Simulation summary

At the DFT-PBEsol level, wurtzite AlN with substitutional Si (8.33% of cations) and substitutional C (8.33% of anions) (0 GPa, Al44Si4C4N44 quasirandom supercell, single configuration) (remark: not checked against measurements) shows a lattice constant a of 3.113 Å and a lattice constant c of 4.984 Å. According to DFT-PBEsol, SrTiO3 perovskite ((110) film clamped to the lattice of SrIrO3, space group Cc, pseudocubic axes a ≤ b) (remark: not checked against measurements) has a lattice constant a of 3.898 Å, a lattice constant b of 3.898 Å, a lattice constant c of 3.927 Å, a volume per formula unit of 59.67 Å³, a mean bond angle at the anions that join octahedra of 169.9 degrees and a largest deviation of a cell angle from 90° of 0.9 degrees. According to DFT (r2SCAN), HfO2:Y (Pca2₁, 12.5% cation-site substitution, 3.12% of O sites vacant for charge balance) ((111) film, 0% epitaxial strain, one Hf28Y4O62 SQS supercell) (remark: not checked against measurements) has a lattice constant a of 5.252 Å, a lattice constant b of 5.078 Å and a lattice constant c of 5.127 Å. At the DFT-PBEsol level, a NaCl-type MgO–BeO superlattice with (001) orientation (alternating 7 and 1 cation layers, zero stress, space group P21, pseudocubic axes with a ≤ b) (remark: not checked against measurements; functionals give different space groups) shows a lattice constant a of 4.220 Å, a lattice constant b of 4.225 Å, a lattice constant c of 4.118 Å, a volume per formula unit of 18.35 Å³ and a largest deviation of a cell angle from 90° of 0.4 degrees. At the RPBE level, LiCu2Si in Fm-3m shows a lattice constant a of 5.825 Å. Experiment gives it a = 5.776 Å (diffraction). At the DFT (r2SCAN) level, lutetium-doped zinc blende Al0.75Sc0.25N, 8.33 at.% on the cation sublattice (0 GPa, Al32Sc12Lu4N48 quasirandom supercell, single configuration) (remark: not checked against measurements) shows a lattice constant a of 4.556 Å. At the DFT (r2SCAN) level, wurtzite-structure AlN containing 25 at.% zinc and 12.5 at.% vanadium relative to total cations (0 GPa, Al30Zn12V6N48 quasirandom supercell, single configuration) (remark: not checked against measurements) shows a lattice constant a of 3.154 Å and a lattice constant c of 5.057 Å. At the DFT-PBEsol level, CoPtO2 in R-3m shows a lattice constant a (hexagonal axes) of 2.809 Å and a lattice constant c (hexagonal axes) of 17.701 Å. According to DFT (LDA), GaN in the NaCl (B1) structure containing 25% lutetium on the metal sites (0 GPa, Ga36Lu12N48 quasirandom supercell, single configuration) (remark: not checked against measurements) has a lattice constant a of 4.335 Å. According to r2SCAN+rVV10, w-AlN with Mg at 6.25% of the metal sites and charge-balancing vacancies at 2.08% of the N sites (0 GPa, Al45Mg3N47 quasirandom supercell, single configuration) (remark: not checked against measurements) has a lattice constant a of 3.129 Å and a lattice constant c of 4.988 Å. According to DFT (r2SCAN), wurtzite GaN with In on 16.7% of the cation sites ((0001) film at +1% biaxial strain, one quasi-random Ga40In8N48 cell) (remark: not checked against measurements) has a lattice constant a of 3.276 Å and a lattice constant c of 5.243 Å. According to DFT-PBEsol, Hf0.5Zr0.5O2 in the polar orthorhombic Pca2_1 structure with Y replacing 6.25% of the cations and O vacancies on 1.56% (compensating) and 1.56% (uncompensated) of the O sites (0 GPa, Hf15Zr15Y2O62 quasirandom supercell, single configuration) (remark: not checked against measurements) has a lattice constant a of 5.255 Å, a lattice constant b of 5.050 Å and a lattice constant c of 5.075 Å. At the DFT (LDA) level, scandium-doped zinc blende GaN, 20.8 at.% on the cation sublattice (0 GPa, Ga38Sc10N48 quasirandom supercell, single configuration) shows a lattice constant a of 4.529 Å. At the DFT (LDA) level, sphalerite-type GaN with Mg and Si occupying 16.7% and 16.7% of the cation sublattice, respectively (0 GPa, Ga32Mg8Si8N48 quasirandom supercell, single configuration) (remark: not checked against measurements) shows a lattice constant a of 4.431 Å. According to DFT (LDA), rock salt AlN with Zr on 6.25% of the cation sites and compensating vacancies on 2.08% of the cation sites (stress-free, one quasi-random Al44Zr3N48 cell) (remark: not checked against measurements) has a lattice constant a of 4.061 Å. According to DFT (LDA), rutile TiO2 ((101) film strained 50% of the way to the lattice of RuO2, space group P21/c, the ideal rutile cell's axes) (remark: not checked against measurements) has a lattice constant a of 4.565 Å, a lattice constant b of 4.491 Å, a lattice constant c of 2.925 Å, a volume per formula unit of 29.98 Å³ and a largest deviation of a cell angle from 90° of 0.5 degrees.